Computed values

monoclinic CdZn5MgTe7 (Cm, monoclinic) by GW (G0W0@r²SCAN) => theoretical direct band gap 2.401 eV
tetragonal Sc2HgSe4 (P-42m, tetragonal) by GGA-PBEsol => heat of formation -1.03 eV per atom
monoclinic SnCdCu2STe3 (Cm, monoclinic) by TM (remark: doubtful: the gap is so narrow that the bands may be crossed or inverted) => theoretical band gap 0.09 eV
HgHfCl6 (R-3), +3% uniaxial strain along [0001] by r²SCAN => mean transverse strain ε_trans -0.979 %
monoclinic Sr6S5Se (C2/m, monoclinic), ε_biax = +1.5% in the (001) plane by r²SCAN => average volume per atom 28.6 Å3/atom
rhombohedral Sn2FeLiO6 (R3, rhombohedral) by rigid-ion Morse (force field) (remark: not the ground state) => average volume per atom 11.0 Å3/atom
monoclinic Ge5STe4 (C2/m, monoclinic) by AM05 (remark: doubtful: it includes the strain energy of another functional's geometry) => heat of formation -0.06 eV per atom
tetragonal GaInIr2Ca4N2 (I4/mmm, tetragonal) by rMS-RPBEl => average volume per atom 20.2 Å3/atom
orthorhombic CdP2 by r²SCAN+D3(BJ) => low-frequency dielectric constant 10.5
trigonal BiNiTe (P3m1, trigonal) by LDA => theoretical band gap 0.00 eV
trigonal SnGeTiO6 (P312, trigonal) by SOGGA11 => isotropic shear modulus μ (Hill approximation) 97.07 GPa, VRH-averaged elastic modulus E 247.1 GPa, C11 340.1 GPa, C12 132.2 GPa, C13 111.5 GPa
trigonal Sn2C9Si (P3m1, trigonal) by HSE => theoretical band gap 0.00 eV
L21 InCu2Zr by LDA => N(E) within ~0.2 eV of E_F 0.318 states/eV per atom, Fermi-surface average of v_F 7.061 10⁵ m/s
monoclinic Ba2N2F (C2/c, monoclinic), ε_biax = -2% in the (001) plane by r²SCAN (remark: without LO-TO splitting) => ω_max(Γ) 1326 1/cm
tetragonal InRuSc2 (P4/mmm, tetragonal) by HSE => N(E) within ~0.2 eV of E_F 0.223 states/eV per atom
CuTi2As3 (P-4m2) by PET-OMat-S (machine-learned potential) => lowest optical phonon frequency at Γ (imaginary shown as negative) 77.40 1/cm
rhombohedral Sn3Cd5Se8 (R-3m, rhombohedral), ε_biax = -3% in the (0001) plane by LDA => average volume per atom 22.8 Å3/atom
triclinic SnCa4N4 (P-1, triclinic) by TASK => electron effective mass m* 0.39 m0
cubic PtDySb (F-43m, cubic) by optB86b-vdW+U => N(E) within ~0.4 eV of E_F 1.445 states/eV per atom, spin polarisation near the Fermi level -93.08 %, maximum local spin moment 4.868 μ_B
rhombohedral PtCoF6 (R-3, rhombohedral), ε_biax = -0.8% in the (10-10) plane by GGA-PBEsol => maximum local spin moment 2.585 μ_B, E_strained − E_unstrained 0.425 meV/atom, average in-plane normal stress (+ tensile, − compressive) -0.674 GPa
orthorhombic W2B3 (Imm2, orthorhombic) by GGA-PBEsol => Θ_D (elastic) 644.6 K
orthorhombic Al2PAs (Pmc2_1, orthorhombic), ε_[100] = +1.5%, uniaxial by GGA-PBEsol (remark: without LO-TO splitting) => ω_max(Γ) 421 1/cm
orthorhombic Ni5Hf (Cmmm, orthorhombic), ε_biax = +1.5% in the (100) plane by GGA-PBEsol => average volume per atom 11.9 Å3/atom
monoclinic Au2GeS3 (Cc, monoclinic) by GGA-PBEsol => heat of formation -0.08 eV per atom
alpha-Ga2O3 (R-3c) by GGA-PBEsol => average volume per atom 9.7 Å3/atom; vs observed: Ga2O3 (C2/m): volume 10.44 Å³/atom (273 K, diffraction)
NaLi2ScP2 (P-3m1) by GGA-PBEsol => C33 35.75 GPa, C44 45.62 GPa, Voigt-Reuss-Hill Poisson ratio ν_VRH 0.111, polycrystalline longitudinal sound velocity 6.166 km s⁻¹, speed of sound (shear waves, polycrystal) 4.078 km s⁻¹, Θ_D (elastic) 523.2 K
Heusler InCu2Y (Fm-3m, cubic) by rSCAN => N(E) within ~0.2 eV of E_F 0.324 states/eV per atom, Fermi-surface average of v_F 7.140 10⁵ m/s
tetragonal Au2Nb3 (I4/mmm, tetragonal), uniaxial strain ∥ [100]: +3%, transverse dimensions constant by PET-OMat-S (machine-learned potential) (remark: without LO-TO splitting) => ω_max(Γ) 224 1/cm
tetragonal MoNbN (P4/nmm, tetragonal), ε_biax = +1% in the (001) plane by HSE (remark: without LO-TO splitting) => ω_max(Γ) 614 1/cm
monoclinic Li2TeSeO6F2 (Cm, monoclinic) by SevenNet-l3i5+D3(BJ) (machine-learned potential) => isotropic shear modulus μ (Hill approximation) 10.33 GPa, VRH-averaged elastic modulus E 26.56 GPa, highest phonon frequency at q = 0 for the cell used in the calculation 949.9 1/cm, energy relative to the composition-weighted average of LiSeO3F and LiTeO3F in their C2/m forms 9.486 meV/atom, Voigt-Reuss-Hill Poisson ratio ν_VRH 0.286
cubic IrKRb2Br6 (Fm-3m, cubic) by r²SCAN => heat of formation -1.44 eV per atom
orthorhombic SnHfO4 (Cmmm, orthorhombic), at 6 GPa by PET-MAD-S 1.6 (machine-learned potential) (remark: without LO-TO splitting) => ω_max(Γ) 811 1/cm